First-principles data

CuS2 (copper sulfide) (Pa-3, No. 205)
functional: DFT (r2SCAN)
ΔH_f: -0.2 eV per atom

SrHgTi2O6 (Immm)
functional: DFT (PBE)
ΔH_f: -2.5 eV per atom

Ba2CoTaO6 (C2/c)
functional: r2SCAN+U
ΔH_f: -2.8 eV per atom

Sn2Ge5Te2I10 (P-3m1, No. 164)
functional: r2SCAN+rVV10
ΔH_f: -0.3 eV per atom

Sr3CoO5 (strontium cobalt oxide) (R3m, No. 160)
functional: r2SCAN+U
ΔH_f: -2.4 eV per atom

Ta5Ni2Ge3 (tantalum nickel germanide) (C2/m, No. 12)
functional: DFT (r2SCAN)
ΔH_f: -0.3 eV per atom

Li-Pt compound Li11Pt5 (Pm-3m, No. 221)
functional: DFT (r2SCAN)
ΔH_f: -0.5 eV per atom

KCo3Se6 (potassium cobalt selenide) (Cm, No. 8)
functional: DFT (r2SCAN)
ΔH_f: -0.5 eV per atom

Cd3AsAt3 (Amm2, No. 38)
functional: r2SCAN+rVV10
ΔH_f: -0.4 eV per atom

Ra4CrO5 (Cmcm)
functional: r2SCAN+U+rVV10
ΔH_f: -2.5 eV per atom

KMnFeF7 (Imma)
functional: r2SCAN+U
ΔH_f: -2.8 eV per atom

Cs2PtAs2 (cesium platinum arsenide) (Cmcm, No. 63)
functional: DFT (PBE)
ΔH_f: -0.3 eV per atom

Cs2KAs (cesium potassium arsenide) (F-43m, No. 216)
functional: DFT (r2SCAN)
ΔH_f: -0.4 eV per atom

HoOF (P6_3mc, No. 186)
functional: r2SCAN+rVV10
ΔH_f: -4.1 eV per atom
observed: HoOF (R-3m): formation enthalpy = -1220 kJ/mol (powder, 298 K, oxide melt drop solution calorimetry)

Rb2GeBr6 (Fm-3m)
functional: rev-vdW-DF2
ΔH_f: -1.1 eV per atom

NaCaAs (sodium calcium arsenide) (P-62m, No. 189)
functional: r2SCAN+rVV10
ΔH_f: -1.0 eV per atom

Ba3Bi2TeO9 (P-3m1, No. 164)
functional: hybrid DFT (HSE06)
ΔH_f: -1.9 eV per atom

Tl2PtSnSe4 (thallium platinum tin selenide) (I4/mcm, No. 140)
functional: r2SCAN+rVV10
ΔH_f: -0.4 eV per atom

K-La-Bi compound K3LaBi2 (P2_1/m, No. 11)
functional: r2SCAN+rVV10
ΔH_f: -0.7 eV per atom

LiH6AsO6 (R3, No. 146)
functional: r2SCAN+rVV10
ΔH_f: -1.3 eV per atom

ordered BaZr0.5Ti0.5O3 (Fm-3m, No. 225)
functional: hybrid DFT (HSE06)
ΔH_f: -3.3 eV per atom

Rb2MoO4 (rubidium molybdenum oxide) (P-42_1c, No. 114)
functional: DFT (r2SCAN)
ΔH_f: -2.2 eV per atom
observed: Rb2MoO4 (C2/m): formation enthalpy = -1493.7 kJ/mol

BaAg2Hg2S4 (barium silver mercury sulfide) (Pccm, No. 49)
functional: r2SCAN+rVV10
ΔH_f: -0.6 eV per atom

V2WO8 (vanadium tungsten oxide) (C2, No. 5)
functional: DFT (r2SCAN)
ΔH_f: -2.4 eV per atom